We ran GGA-PBEsol on tetragonal TaRhAuZn in I-4m2 and found that its computed band gap Eg is 0.00 eV. When monoclinic HfZrMo4O16 in C2 (P = 20 GPa) is calculated with HSE, the computed band gap Eg is 4.23 eV. We ran r2SCAN+rVV10+SOC on TaHf7N4 in P3m1 and found that its computed band gap Eg is 0.00 eV. When orthorhombic Sc6Zn5In in Cmmm is calculated with N12, the computed band gap Eg is 0.00 eV. When tetragonal BaAuAgGe2 in I-4m2 is calculated with TM, the computed band gap Eg is 0.00 eV. We ran HSE on rhombohedral Mg4Ge3Se5Te2 in R3m (-3% (0001) biaxial strain, out-of-plane dimension fixed) and found that its computed band gap Eg is 0.75 eV. We ran TM on cubic FeIr3 in Pm-3m (constrained to the UIr3 lattice) and found that its computed band gap Eg is 0.00 eV. We ran WC on monoclinic Ca2FeRu3Si2P2 in C2 and found that its computed band gap Eg is 0.00 eV. We ran HSE on Pb2SnO4 in Pnma and found that its computed band gap Eg is 3.30 eV. When tetragonal InAl2 in I4/mmm is calculated with LDA (VWN), the computed band gap Eg is 0.00 eV. We ran HSE03 on BeMg3S4 in I-42m and found that its computed band gap Eg is 4.31 eV. When CaNbVO6 in P-1 (P-1 order with 67% unlike pairs) is calculated with HSE, the computed band gap Eg is 4.18 eV. When monoclinic Ca2WSeO8 in P2/c (+1.5% [100] uniaxial strain) is calculated with GGA-PBEsol, the computed band gap Eg is 3.50 eV. We ran r2SCAN0 on monoclinic Ag2CdSiSe3Te in Cm (P = 1 GPa) and found that its computed band gap Eg is 2.11 eV. When tetragonal Ba2Al2O5 in P4/mmm is calculated with HSE, the computed band gap Eg is 2.69 eV. When Co8P8Te5Se3 in P1 (-3% biaxial strain in the (001) plane, other dimensions held) is calculated with TPSSh, the computed band gap Eg is 1.01 eV. We ran mBEEF on rhombohedral Mg4Rh2PtAu in R-3m and found that its computed band gap Eg is 0.00 eV. We ran DFT-LDA on trigonal In2Ga2PSb3 in P3m1 (P = 6 GPa) and found that its computed band gap Eg is 0.00 eV. We ran GGA-PBEsol on tetragonal Ca2TiO4 in P4_122 and found that its computed band gap Eg is 3.22 eV. When rhombohedral Hf4Cr3C2N5 in R3m is calculated with rMS-RPBEl, the computed band gap Eg is 0.00 eV. When hexagonal CsPbSb in P6_3mc is calculated with r2SCAN0 (remark: doubtful: the step to a band edge, which was taken from another method's bands, may not hold here), the computed band gap Eg is 1.09 eV. We ran mBEEF on orthorhombic ZnSnAs2 in Fdd2 and found that its computed band gap Eg is 0.26 eV. Measurements on ZnSnAs2 (I-42d) find a band gap of 0.7 eV (polycrystal, thermal gap from Arrhenius slope of high-temperature conductivity). When orthorhombic In4GaB2P7 in Imm2 is calculated with HSE, the computed band gap Eg is 0.98 eV. When orthorhombic BiH3 in Ama2 is calculated with HSE06+D3(BJ), the computed band gap Eg is 3.03 eV.